First-principles data

HSE predicts that tetragonal V4NbGe4 (#87) has a cell volume per atom of 15 Å³ per atom. PET-MAD-S 1.6 (machine-learned potential) predicts that rhombohedral CdHg3Se3Te (#160) has an enthalpy of formation of -0.4 eV atom⁻¹. HSE predicts that W2IrCu (I4/mmm) (remark: without LO-TO splitting) has a highest optical phonon frequency at Γ of 225 1/cm. DFT-LDA gives wurtzite magnesium telluride (#186) a computed E_gap of 2.4 eV. In the lab, it shows a band gap of 3.49 eV (β, wurtzite, direct). r2SCAN+SOC gives orthorhombic Cs4Cu3Ag (#25) a cell volume per atom of 40 Å³ per atom. rVV10 predicts that monoclinic Hf3ZrSe6Te2 (#10) has a bulk modulus B0 of 32 GPa. HSE gives cubic NbMn4Mg (#216) a magnetization M of 2.2 Bohr magnetons per atom. GGA-PBEsol gives rhombohedral barium bismuth oxide an enthalpy of formation of -1.9 eV atom⁻¹. HSE predicts that orthorhombic Sc3AlN (#65) has a density of electronic states g(E) within roughly 0.2 eV on either side of the Fermi level of 0.432 states/eV per atom. MACE-MPA-0 (machine-learned potential) predicts that trigonal Ga4N2AsSb (#156) has a lowest Γ-point phonon frequency excluding acoustic modes (imaginary reported as negative) of 25.22 1/cm. r²SCAN predicts that tetragonal BaRu2BGe2 (#123) has a product of resistivity and electron mean free path along the c direction of 37.14 10⁻¹⁶ Ω m². HSE predicts that orthorhombic NbV2MoB4 (#38) has an enthalpy of formation of -0.8 eV atom⁻¹. DFT-LDA predicts that trigonal Cd2HgZnTe4 (#156) (remark: doubtful: the gap is so narrow that the bands may be inverted) has an average electron effective mass of 0.03 m_0. GGA-PBEsol gives cubic beryllium telluride (#216) (under uniaxial strain of -2.25% in the [110] direction, other dimensions fixed) a lowest Γ-point phonon frequency excluding acoustic modes (imaginary reported as negative) of 482.2 1/cm. GGA-PBEsol predicts that TiIrRhPt (Pmmm) has a cell volume per atom of 14 Å³ per atom. GGA-PBEsol predicts that LiVS3 (Cm) has a mh* (harmonic average over directions) of 1.474 m_0, a G_VRH of 4.76 GPa, a Hill-averaged Young's modulus of 13.21 GPa and a longitudinal sound speed in the polycrystalline material of 3.278 km s⁻¹. r²SCAN predicts that trigonal NaLiHgF6 (#149) has a lowest Γ-point phonon frequency excluding acoustic modes (imaginary reported as negative) of -118.5 1/cm. r²SCAN gives t-hafnium dioxide (pressure: 5 GPa) a second-order elastic constant C33 of 373.3 GPa, a second-order elastic constant C44 of 38.60 GPa, a Poisson's ratio (Voigt–Reuss–Hill average) of 0.329, a longitudinal sound speed in the polycrystalline material of 5.660 km s⁻¹, a transverse sound velocity vt of the polycrystalline aggregate of 2.858 km s⁻¹ and a Debye temperature from elastic constants of 433.2 K. In experiments on HfO2 (P21/c) at ambient pressure, the Debye temperature is 484 K (polycrystal, from elastic constants, from sonic-resonance elastic moduli). In experiments on HfO2 (phase not stated) at ambient pressure, the Poisson's ratio is 0.25 (bulk value). GGA-PBEsol predicts that hexagonal trimanganese silicide (#194) (remark: not the ground state) has a computed E_gap of 0.0 eV. Measurements on Mn3Si (Fm-3m) find a band gap of 0 eV (a metal, no gap). HSE06+BSE predicts that tetragonal AgLaF4 (#123) (remark: doubtful) has an Eb (lowest direct exciton) of 1.597 eV and a 589 nm refractive index with excitonic contributions included of 1.584. DFT-LDA gives trigonal Cd3ZnS2Te2 (#156) (pressure: 6 GPa) (remark: doubtful: the gap is so narrow that the bands may be crossed or inverted) a computed smallest valence-to-conduction band gap at the same k-point of 0.051 eV. GGA-PBEsol gives monoclinic Ba2CdB2O6 (#12) (uniaxial strain ε = +3% along [010]) an elastic strain energy of 5.722 meV atom⁻¹ and a stress along the uniaxial loading direction (positive for tension) of 4.523 GPa. r²SCAN gives cubic TiPd7 (#225) ((001) in-plane biaxial strain of -1.5%) a cell volume per atom of 15 Å³ per atom. PBEsol+D3(BJ) gives trigonal Mg2STe (#156) a computed smallest valence-to-conduction band gap at the same k-point of 1.337 eV. HSE predicts that Ca4Cu3AuGa2 (Cm) (+2% biaxial strain in the (001) plane) has a density of electronic states g(E) within roughly 0.2 eV on either side of the Fermi level of 0.354 states/eV per atom, an elastic strain energy of 5.827 meV atom⁻¹ and a mean in-plane normal stress in the tension-positive convention of 2.029 GPa. rSCAN predicts that tetragonal ScTi2RuN (#140) has a cell volume per atom of 14 Å³ per atom. HSE predicts that cubic VRuAuZn (#216) has a cell volume per atom of 15 Å³ per atom. AM05 predicts that cubic MgZn3O4 (#215) has a computed E_gap of 1.4 eV. Experimentally, MgZn3O4 (alloy, P63mc) has a band gap of 3.83 eV (film, optical absorption). WC gives rhombohedral AgSiP (#160) a computed smallest valence-to-conduction band gap at the same k-point of 1.000 eV. r²SCAN predicts that Mg2HgZnTe4 (P3m1) has an average electron effective mass of 0.12 m_0. mBJ gives rhombohedral InGa5As6 (#146) a mh* (harmonic average over directions) of 0.202 m_0. optB88-vdW predicts that tetragonal Zr5Co (#123) has a density of electronic states g(E) within roughly 0.2 eV on either side of the Fermi level of 1.144 states/eV per atom.